Simulation summary

compound  symmetry  case  theory  remark  mean atomic volume [Å³/atom]  lab value
Y₃ScIn₄O₁₂  Pm, no. 6  -  hybrid DFT (HSE06)  -  12.7  -
CuInNiSn₂  P3m1, no. 156  -  DFT (r2SCAN)  -  19.4  -
MnFe₄Al₃  P4/mmm, no. 123  uniaxial [001] strain of +2%  HISS  doubtful: it relaxed to a cell whose proportions differ from the given one's by over 8%  14.5  -
L12 TiPd₃  -  uniaxial [111] strain of -1.2%  MACE-MPA-0 (machine-learned potential)  -  15.0  unstrained TiPd3 (Pm-3m): volume = 13.94 Å³/atom (diffraction)
TiRuSi  Pnma, no. 62  uniaxial [010] strain of +1%  r²SCAN+D3(BJ)  -  14.3  unstrained TiRuSi (Ima2): volume = 14.16 Å³/atom (diffraction)
Co₃AuAl₄  P3m1, no. 156  -  r²SCAN+rVV10  -  13.8  -
CaAgBi  P6₃mc, no. 186  at 2 GPa  r²SCAN+SOC  -  25.6  -
SnS₂  R3̄m, no. 166  at 3 GPa  rev-vdW-DF2  -  21.3  -
Pt3SeS3Te2  P3m1  P3m1 order with 17% unlike pairs  r²SCAN+D3(BJ)  -  20.6  -
Cu2InAlS2Se2  P1  at 4.5 GPa  PET-OMAD-S+D3(BJ) (machine-learned potential)  -  19.3  -
C₆H₁₀Cl₄N₄Pt  P1̄, no. 2  at 6 GPa  r²SCAN+D3(BJ)  -  9.9  C6H10Cl4N4Pt (P-1) at ambient pressure: volume = 12.15 Å³/atom (293 K, diffraction)
C₁₀H₂₂MnN₄O₁₆P₄  P1̄, no. 2  at 7.5 GPa  rVV10  -  7.8  C10H22MnN4O16P4 (P-1) at ambient pressure: volume = 9.59 Å³/atom (291 K, diffraction)
Ti₂SnPtS₈  P2/m, no. 10  -  GFN1-xTB (tight binding)  doubtful: it relaxed to a cell whose proportions differ from the given one's by over 8%  16.6  -
Zr₃Nb₂Pt  Cmmm, no. 65  -  DFT-PBEsol  -  18.8  -
LuMoO₄  I4₁/amd, no. 141  -  DFT-PBEsol  -  13.6  -
W₂AuAl  I4/mmm, no. 139  -  SCAN+rVV10  -  15.4  -
BeSnPSb  Cc  -  DFT-PBEsol  -  23.2  -
CrCu3  Pmmn  +2% biaxial strain in the (001) plane  DFT-PBEsol  -  12.4  -
C₁₈H₂₂Al₂O₄Se₂  P1̄, no. 2  at 2 GPa  PET-OMat-S+D3(BJ) (machine-learned potential)  -  9.4  C18H22Al2O4Se2 (P-1) at ambient pressure: volume = 11.39 Å³/atom (163 K, diffraction)
Mn4ZrFe5  P4/mmm  at 6 GPa  DFT-PBEsol  -  11.2  -
K₂TeCl₄Br₂  I4/mmm, no. 139  -  DFT (r2SCAN)  -  31.1  -
Pd₃Si₄  C2/m, no. 12  +2% isotropic strain within the (100) plane  DFT-PBEsol  -  15.7  -
ZrFeGa5  P4/mmm  -  WC  -  15.9  -
ZrCrAl₆  P4/mmm, no. 123  -  DFT (LDA)  -  15.3  -
SnZnSe₂  P3m1, no. 156  -  vdW-DF2  -  32.0  -
Ti₂MnIn  P4/mmm, no. 123  at 2 GPa  DFT (LDA)  -  14.9  -
SrV₂Al₉  P6/mmm, no. 191  -  BEEF-vdW  -  17.4  -
Ru₃Ir  P3m1, no. 156  -  MACE-MPA-0 (machine-learned potential)  -  14.0  -
CdTiO3  Pnma  +0.8% uniaxial strain along [001]  DFT-PBEsol  -  11.0  unstrained CdTiO3 (Pna21): volume = 11.03 Å³/atom (diffraction)
CuGaBr₄  I4̄, no. 82  -  PET-MAD-S 1.6 (machine-learned potential)  -  29.8  -
Ta₄Co₃Ir₃Al₆  Fmm2, no. 42  Fmm2 configuration, 50% heteroatomic pairs  DFT (r2SCAN)  -  14.6  -
SeTe  C2/m, no. 12  +2% isotropic strain within the (001) plane  DFT (LDA)  doubtful: it relaxed to a cell whose proportions differ from the given one's by over 8%  28.9  -